First-principles data

According to PBEsol, Ba2LaRuO6 (R-3) (remark: not the ground state) has a magnetic moment per atom of 0.3 μB per atom.
According to HSE06, the Zr-Rh-Co-Al compound ZrRhCoAl (F-43m) (remark: not the ground state) has a magnetic moment per atom of 0.2 μB per atom.
At the r2SCANh level, Fr2I5MoO (I4mm) (-4.5% [110] uniaxial strain) (remark: not the ground state) shows a magnetic moment per atom of 0.1 μB per atom.
According to PBEsol, Mn2Sb (P4/nmm) (remark: not the ground state) has a magnetic moment per atom of 1.6 μB per atom. In the lab, it shows a saturation moment per atom of 0.627 μB (tetragonal).
At the PBEsol+SOC level, the vanadium indium oxide VInO3 (R-3) shows a magnetic moment per atom of 0.4 μB per atom.
At the HSE06 level, the Co-Pd-Ni compound CoPdNi2 (R3m) (under biaxial strain of -1.2% in the (0001) plane) shows a magnetic moment per atom of 1.0 μB per atom.
At the LDA level, full-Heusler Co2FeSn shows a magnetic moment per atom of 1.2 μB per atom. Experiment gives Co2FeSn (Fm-3m) a saturation moment per atom of 1.295 μB (film, 5 K, magnetometry).
According to PBEsol, the Ru-Ag compound RuAg3 (P-6m2) (at the lattice parameters of RuRh3) (remark: doubtful) has a magnetic moment per atom of 0.1 μB per atom.
At the HSEsol level, Heusler Co2MnSb shows a magnetic moment per atom of 1.5 μB per atom.
According to GAM, Mo2Ru3Ni (P-6m2) has a magnetic moment per atom of 0.1 μB per atom.
At the HSE06 level, Sr2MnO3 (Immm) (on the lattice of Sr2CuO3) shows a magnetic moment per atom of 0.6 μB per atom.
At the TPSSh level, Br6HOs (C2/m) (at a pressure of 2 GPa) shows a magnetic moment per atom of 0.0 μB per atom.
At the MGGAC level, the lead chromium fluoride PbCrF6 (R-3) shows a magnetic moment per atom of 0.2 μB per atom.
According to PBEsol, Fe6GeLa3Si2 (C2/m) (remark: doubtful: it relaxed to a cell whose proportions differ from the given one's by over 8%) has a magnetic moment per atom of 0.6 μB per atom.
According to optB88-vdW, CoNi2 (I4/mmm) (-0.5% biaxial strain in the (001) plane) has a magnetic moment per atom of 1.0 μB per atom.
At the BEEF-vdW level, the Ta-Mn-Rh compound TaMnRh2 (P4/mmm) shows a magnetic moment per atom of 0.9 μB per atom.